Computed values

UAuCu4 (#216) (uniaxial strain ε = +0.8% along [001]) was studied in PBEsol (remark: not the ground state; doubtful: the run may have ended in a false, metastable or unconverged electronic or spin state), where its atomic volume equals 14.4 Å³ per atom.

FePd8 (I4/mmm) (spins alternating (101) planes) was studied in r2SCAN, where its atomic volume equals 14.7 Å³ per atom.

In the lab, C32H16O6 (P21/c) at ambient pressure shows a volume of 10.56 Å³/atom (diffraction). Within rVV10, C32H16O6 (P21/c) (at 1 GPa) is found to have an atomic volume of 9.4 Å³ per atom.

Experiment gives unstrained SrNb2O6 (P21/c) a volume of 13.18 Å³/atom (diffraction). strontium metaniobate (SrNb2O6) (#162) ((0001) biaxial strain, ε = -0.8%) was studied in HSE06, where its atomic volume equals 14.3 Å³ per atom.

W3Ir (#223) was studied in PBEsol, where its atomic volume equals 15.4 Å³ per atom.

InAlPSb (#11) was studied in HSE06, where its atomic volume equals 22.7 Å³ per atom.

Within SOGGA, CoPdNi (#44) ((001) biaxial strain, ε = +1.6%) is found to have an atomic volume of 12.0 Å³ per atom.

tin carbide (SnC) (#115) was studied in PBEsol, where its atomic volume equals 16.8 Å³ per atom.

Ta5WNb6 (#71) was studied in HSEsol, where its atomic volume equals 17.4 Å³ per atom.

Within PET-MAD-S 1.6 (machine-learned potential), GeSi6C (Amm2) (+1.5% uniaxial strain along [001]) is found to have an atomic volume of 17.7 Å³ per atom.

Within PET-MAD-S 1.6 (machine-learned potential), K2Au2ZrTe4 (C222) is found to have an atomic volume of 32.6 Å³ per atom.

Within PBEsol, TiCo4Al3 (#139) is found to have an atomic volume of 11.6 Å³ per atom.

ordered Mg0.5Hg0.5Te (#31) was studied in r2SCAN, where its atomic volume equals 34.6 Å³ per atom.

Co4PtNi4 (#139) (uniaxial strain ε = -2.4% along [100]) was studied in PBEsol, where its atomic volume equals 10.8 Å³ per atom.

Ga2AlAs3 (#8) was studied in MACE-MPA-0 (machine-learned potential), where its atomic volume equals 23.7 Å³ per atom.

Hg4S2SeTe (#115) was studied in PET-OMAD-S (machine-learned potential), where its atomic volume equals 28.4 Å³ per atom.